Sc3AlO6 (C2/m) | HISS | theoretical widest DOS gap near the Fermi level E_F: 5.799 eV | theoretical E_LUMO − E_HOMO: 5.799 eV
TaIrSi (F-43m) | GW (G0W0@HSE06) | theoretical widest DOS gap near the Fermi level E_F: 1.392 eV | theoretical E_LUMO − E_HOMO: 1.392 eV
Cd2In2O5 (R3m), neutral cadmium self-interstitial (Cd_i), 36-atom supercell | r2SCAN meta-GGA | theoretical widest DOS gap near the Fermi level E_F: 0.332 eV | theoretical E_LUMO − E_HOMO: 0.000 eV
Mg3N2 (Ia-3) | rev-vdW-DF2 | theoretical widest DOS gap near the Fermi level E_F: 1.569 eV | theoretical E_LUMO − E_HOMO: 1.569 eV; vs measured: band gap = 2.8 eV